Calculated properties

With r2SCAN+U, we obtain for Li$_2$CoZrO$_4$ (#119) a volume per atom of 9.8 A^3/atom.

With G0W0 from r2SCAN, we obtain for Ba4SnS5 (I4) a G0W0-corrected r2SCAN minimum direct band gap of 3.51 eV and a lowest direct bandgap relative to the fundamental bandgap (one-shot GW from r2SCAN) of 0.38 eV.

With r²SCAN, we obtain for Yb$_2$AlGe$_2$ (#127) a shear modulus G of 54.6 GPa and an E of 130 GPa.

Calculations on Nd$_2$MgSnO$_6$ (#14) with r²SCAN yield a volume per atom of 12.7 A^3/atom.

Calculations on AcFeSi (#129) with r2SCAN+rVV10 yield a magnetic moment per atom of 0.00 μB/atom.

With HSE, we obtain for Li6SrON2 (R-3m) a computed band gap of 2.50 eV.

With HSE, we obtain for NaLiSnS3 (Cc) a computed band gap of 3.15 eV.

With r²SCAN, we obtain for PbSnTe$_2$ (#166) a shear modulus G of 28 GPa and an E of 70 GPa.

When Ag3SbS3 (R3c) is measured, the volume is 21.91 Å³/atom (diffraction). Calculations on pyrargyrite (Ag$_3$SbS$_3$) with r2SCAN+rVV10 yield a volume per atom of 21.9 A^3/atom.

With r²SCAN, we obtain for Rh$_3$HgPbS$_2$ (#166) a calculated density of 9.90 g/cc, a decomposition energy ΔE$_d$ (compound minus competing phases) of 23 meV/atom, a crystal binding energy relative to isolated atoms of 4.03 eV atom⁻¹ and a D(E$_F$) of 0.53 per eV per atom.

Calculations on Mn$_8$Co$_3$Ni$_3$Pt$_2$ (#221) with r²SCAN yield a calculated density of 9.50 g/cc, a crystal binding energy relative to isolated atoms of 4.44 eV atom⁻¹ and a D(E$_F$) of 0.168 per eV per atom.

Calculations on MgVO$_3$ (#2) with r2SCAN+U yield a max. atomic moment of 0.75 μ_B, a spontaneous magnetization of 0.00 T and an energy change from FM to the most stable non-FM ordering of -9 meV per magnetic atom.